Cs2SnBr6 (Fm-3m): theory against experiment

### Lattice constant a
| source | value | notes |
|---|---|---|
| DFT-PBE | 11.25 Å | calculated |
| lab | 10.77 Å | K2PtCl6 type |
| lab | 10.826 Å | cubic vacancy-ordered perovskite, powder XRD |

### Bulk modulus
| source | value | notes |
|---|---|---|
| DFT-PBE | 7.75 GPa | calculated |
| PET-MAD-S 1.6 (machine-learned potential) | 11.02 GPa | calculated |
| DFT (LDA) | 18.88 GPa | calculated |
| lab | 11 GPa | powder, synchrotron X-ray diffraction to 20 GPa |

### Highest zone-center phonon (calculated without LO-TO splitting)
| source | value | notes |
|---|---|---|
| rVV10 | 191.8 cm⁻¹ | calculated |
| DFT-r2SCAN | 207.3 cm⁻¹ | calculated |
| DFT-PBE | 195.7 cm⁻¹ | calculated |
| DFT (LDA) | 215.8 cm⁻¹ | calculated |
| r2SCAN+SOC | 206.5 cm⁻¹ | calculated |
| PET-MAD-S 1.6 (machine-learned potential) | 207 cm⁻¹ | calculated |
| PET-OMat-S (machine-learned potential) | 195.6 cm⁻¹ | calculated |
| lab | 222 cm⁻¹ | 298 K, nu3 (t1u) mode |